Experimentally, NbAs (I41md) has a bulk modulus of 180 GPa (tetragonal, high-pressure XRD). At the PET-OMAD-S (machine-learned potential) level, NbAs (niobium arsenide) (I41md, tetragonal) shows a bulk modulus of 155 GPa.
Experiment gives unstrained TiN (rock-salt, Fm-3m) a bulk modulus of 318 GPa. At the GGA-PBE level, TiN (titanium nitride) (Fm-3m, cubic) (at the lattice parameters of HfN) shows a bulk modulus of 104 GPa.
At the GGA-PBEsol level, ScAg2 (I4/mmm) shows a bulk modulus of 104 GPa.
Experiment gives ZnAl2Se4 (I-4) a bulk modulus of 43.7 GPa (defect chalcopyrite, second-order Birch-Murnaghan fit, high-pressure X-ray diffraction). According to PET-OMAD-S (machine-learned potential), defect chalcopyrite zinc aluminum selenide has a bulk modulus of 41 GPa.
According to GGA-PBEsol, Ba1 Mg2 Sb2 (P-3m1, trigonal) has a bulk modulus of 40 GPa.
According to PET-OMAD-S (machine-learned potential), defect chalcopyrite CdGa2S4 (I-4) (at 3 GPa) has a bulk modulus of 52 GPa.
At the GGA-PBEsol level, HfVN2 (R3m) shows a bulk modulus of 199 GPa.
When TaC (Fm-3m) at ambient pressure is measured, the bulk modulus is 330 GPa. At the LDA level, cubic tantalum carbide (2.5 GPa) shows a bulk modulus of 370 GPa.
At the GGA-PBEsol level, chalcopyrite CdSnAs2 (I-42d) shows a bulk modulus of 55 GPa.
According to PET-OMAD-S (machine-learned potential), HfTi3Ni4Sn4 (P-43m) has a bulk modulus of 130 GPa.
Measurements on H2CdO2 (P-3m1) find a bulk modulus of 37.6 GPa (powder, 300 K, X-ray diffraction in a diamond anvil cell). At the PBE+D3(BJ) level, hexagonal H2CdO2 shows a bulk modulus of 49 GPa.
In experiments on Be (hcp, P63/mmc) at ambient pressure, the bulk modulus is 115 GPa (powder, 300 K, X-ray diffraction under compression). At the PET-OMAD-S (machine-learned potential) level, Be (beryllium) (P63/mmc, hexagonal) (4.5 GPa) shows a bulk modulus of 138 GPa.
According to PET-OMAD-S (machine-learned potential), Sb1 Ti3 (Pm-3n, cubic) has a bulk modulus of 111 GPa.
According to GGA-PBEsol, Al2 Ni1 Ru1 (Fm-3m, cubic) has a bulk modulus of 196 GPa.
According to PET-OMAD-S (machine-learned potential), Au2 Y1 (I4/mmm, tetragonal) has a bulk modulus of 107 GPa.
At the GGA-PBEsol level, Al4Sb3As (P-43m) shows a bulk modulus of 58 GPa.